DFT results

Q: What does r2SCAN+D3(BJ) give for ordered SnTe$_{0.5}$S$_{0.5}$Se (space group P2/m) (remark: doubtful: it includes the strain energy of another functional's geometry)?
A: The formation energy is -0.37 eV/atom.

Task: estimate the r2SCAN result for a (001)-oriented Pb$_2$S$_3$Sn surface (space group Immm) (12.4-Å-thick slab).
Answer: electron affinity 3.15 eV

Task: estimate the PBEsol result for Vac$_{\mathrm{Hg}}^{×}$ in ordered Hg$_{0.5}$Zn$_{0.5}$S (space group P3m1) (vs. pure elements, 36 atoms/cell).
Answer: formation energy 2.12 eV

Q: What does PBE give for HfNTi (space group Cmmm)?
A: The lattice constant a is 7.035 Å, the lattice constant b is 7.542 Å and the lattice constant c is 3.153 Å.

Task: estimate the PBE result for Y$_{\mathrm{Sr}}$ in KO$_4$SrV (space group Pnma) (substitution level 1/4).
Answer: substitution energy 0.30 eV

Q: What does MACE-MPA-0+D3(BJ) (machine-learned potential) give for O$_9$SnSr$_3$Ti$_2$ (space group Cmmm)?
A: The formation energy is -3.08 eV/atom.

Task: estimate the PBEsol result for La2CdSnO6 (space group P21/c).
Answer: shear modulus (Hill average) 51.17 GPa and Young's modulus (Hill average) 136.9 GPa

Q: What does PBE give for a (010)-oriented ordered Mg$_{0.5}$Zn$_{0.5}$S$_{0.25}$Te$_{0.75}$ surface (space group Cm) (4.3-Å-thick slab)?
A: The ionization energy is 5.80 eV.

Task: estimate the PBE result for a (001)-oriented B1 CTi surface (17.2-Å-thick slab).
Answer: work function 4.52 eV
In experiments on the (001) surface of CTi (Fm-3m), the work function is 3.8 eV ((001) face, experiment quoted from Oshima et al.).

Q: What does PBE give for a (100)-oriented Au$_4$F$_3$N$_3$ surface (space group C2) (17.9-Å-thick slab)?
A: The surface energy is 0.13 J/m2.

Task: estimate the PBE result for Vac$_{\mathrm{S}}^{×}$ in ordered Sr$_{0.5}$Ca$_{0.5}$S$_{0.5}$Te$_{0.5}$ (space group R3m) (periodic cell with 28 atoms).
Answer: mean outward shift of the defect site's first shell of neighbours 0.043 Å and largest shift of a host atom 0.073 Å

Q: What does WC give for the (0001) surface of trigonal Te (space group P3121) (6.0 Å film)?
A: The computed band gap is 0.51 eV.
As measured, bulk Te (P3121) has a band gap of 0.33 eV (298 K).

Task: estimate the PBE result for GaAlAsSb (space group Pmm2).
Answer: computed gap between filled and empty levels 0.118 eV

Q: What does PBE give for Cd substituting for Ga (next to 3 As and 1 P) in Ga3AlPAs3 (space group Amm2) (8.33% Cd)?
A: The lattice constant a is 4.006 Å, the lattice constant b is 8.092 Å, the lattice constant c is 11.46 Å, the mean distance from the doped site to its 4 nearest neighbours is 2.610 Å and the change in volume per atom is 1.193 %.

Task: estimate the HSE06@PBE result for ordered Sn$_{0.25}$Si$_{0.75}$O$_2$ (space group Cmmm).
Answer: computed widest gap near the Fermi level 5.509 eV and computed gap between filled and empty levels 5.509 eV

Task: estimate the r2SCAN result for the (010) surface of Pt2S2SeTe (space group Cm) (5.6 Å film) (remark: doubtful: it includes the strain energy of another functional's geometry).
Answer: surface energy 0.93 J/m2